Relaxed structures from a DFT study of interstitial Si in AlN (P63mc)

They can include metastable forms and reference structures, such as a clean host or a free molecule. Learned potentials proposed many of the starting structures, and made any amorphous part.

A periodic cell (Al32N32Si), relaxed in r2SCAN with forces of up to 0.32 eV/Å left:
65
Lattice="7.7677 2.6908 -4.9791 -1.5535 8.0724 -4.9791 7.7677 2.6908 4.9791" pbc="T T T"
N 4.721 9.881 -8.056
Al 3.138 8.997 -7.447
Al 6.22 8.995 -7.364
N 7.87 9.93 -7.269
N 7.772 6.295 -5.57
N 3.11 8.986 -5.574
N 4.616 6.307 -5.544
N 10.864 11.685 -5.531
N 6.161 8.958 -5.43
N 9.419 8.922 -5.338
Al 7.782 9.885 -5.098
Al 7.78 4.483 -5.001
Al 6.192 7.135 -4.991
Al 4.603 9.91 -4.99
Al 12.454 12.564 -4.997
Al 4.661 4.528 -4.948
Al 9.351 7.094 -4.928
Al 2.991 7.219 -4.92
Al 10.966 9.905 -4.936
Si 0.516 7.463 -3.97
N 4.689 4.483 -3.052
N 7.828 4.481 -3.06
N 6.244 7.096 -3.135
N 9.341 7.13 -3.073
N 12.435 7.233 -3.054
N 4.573 9.946 -3.13
N 10.94 9.926 -3.08
N 14.005 9.944 -3.066
N 1.591 4.547 -3.04
N 10.884 4.564 -2.962
N 3.211 7.175 -2.955
N 7.732 9.869 -3.003
Al 6.051 8.896 -2.762
Al 9.415 8.943 -2.674
Al 0.011 3.649 -2.475
Al 6.249 3.599 -2.494
Al 7.787 6.297 -2.483
Al 12.446 9.017 -2.454
Al 3.15 3.589 -2.44
Al 4.739 6.254 -2.435
Al 10.91 6.344 -2.434
Al 3.107 8.997 -2.439
Al 9.356 3.792 -2.219
Al 1.76 6.23 -2.217
Al 7.58 9.783 -0.975
N 5.987 8.861 -0.898
N 1.497 0.983 -0.81
N 9.357 8.913 -0.801
N 6.221 3.615 -0.604
N 7.768 6.326 -0.583
N 13.975 6.297 -0.569
N 3.124 3.529 -0.547
N 4.698 6.251 -0.547
N 10.888 6.325 -0.546
N 9.313 3.709 -0.36
Al 4.653 4.472 0.03
Al 7.7 4.563 0.043
Al 6.217 7.233 -0.011
Al 9.325 7.222 -0.005
Al 3.065 1.667 0.061
Al 10.931 4.56 0.053
N 10.938 4.531 1.906
N 7.705 4.572 1.896
Al 9.314 3.714 2.3
Al 6.199 3.63 2.511
